Calculations on ordered In$_{0.25}$Al$_{0.75}$P$_{0.25}$Sb$_{0.75}$ (R3m, No. 160) (uniaxial strain ∥ [11$\bar{2}$0]: -3%) with HSE06 yield a calculated band gap of 0.89 eV.
With revPBE0, we obtain for LiTiRhGe (F-43m) (on the lattice of LiHfRhGe) a calculated band gap of 2.42 eV.
With HSE06+D3(BJ), we obtain for Bi$_2$OS$_2$ (C2/m, No. 12) a calculated band gap of 1.92 eV. In the lab, Bi2OS2 (P4/nmm) shows an optical gap of 0.99 eV (from a Tauc plot that assumes a direct transition, at an unstated temperature, by diffuse reflectance, on a powder).
Calculations on B3 magnesium telluride (+2.25% shear deformation between [001] and [110]) with SCAN yield a calculated band gap of 2.98 eV. Measurements on unstrained MgTe (F-43m) find a band gap of 3.6 eV.
With r2SCAN, we obtain for Pb$_3$Si$_5$ (Cm, No. 8) a calculated band gap of 0.00 eV.
Calculations on Mo$_5$Ru (P4/mmm, No. 123) with LDA yield a calculated band gap of 0.00 eV.
With HISS, we obtain for Mg$_6$LaTi (P4/mmm, No. 123) (remark: not the ground state) a calculated band gap of 0.00 eV.
Calculations on V5RuSi2 (P-4m2) with HSEsol yield a calculated band gap of 0.00 eV.
With DD-RSH-CAM, we obtain for SrCaMg4P2As2 (Cm) a calculated band gap of 2.28 eV.
With LAK, we obtain for NbPt$_2$S$_5$Se (P3m1, No. 156) a calculated band gap of 0.00 eV.
With AM05, we obtain for rutile germanium dioxide (uniaxial strain ∥ [001]: -2%) a calculated band gap of 1.88 eV. Experiment gives unstrained GeO2 (rutile, P42/mnm) an optical gap of 5.35 eV (direct-allowed transition).
With HSE06+D3(BJ), we obtain for boron monoselenide (BSe) (R$\bar{3}$m, No. 166) a calculated band gap of 2.67 eV.
With B3LYP, we obtain for 2H-silicon ((10$\bar{1}$0)-plane biaxial strain: -3%) (remark: doubtful: the step to a band edge, which was taken from another method's bands, may not hold here) a calculated band gap of 1.09 eV. When unstrained Si (4-layer polytype, P63/mmc) is measured, the band gap is 1.2 eV (optical transmission).
Calculations on ordered Mg$_{0.2}$Hg$_{0.8}$S$_{0.8}$Se$_{0.2}$ (R3m, No. 160) ((0001)-plane biaxial strain: +0.8%) with HSE06 yield a calculated band gap of 0.75 eV.
Calculations on Zr$_2$VC$_3$ (P4/mmm, No. 123) with HISS yield a calculated band gap of 0.00 eV.
With HSE06, we obtain for Ti$_2$Ag (I4/mmm, No. 139) (ε = +2% along [100], all other strain components zero) a calculated band gap of 0.00 eV.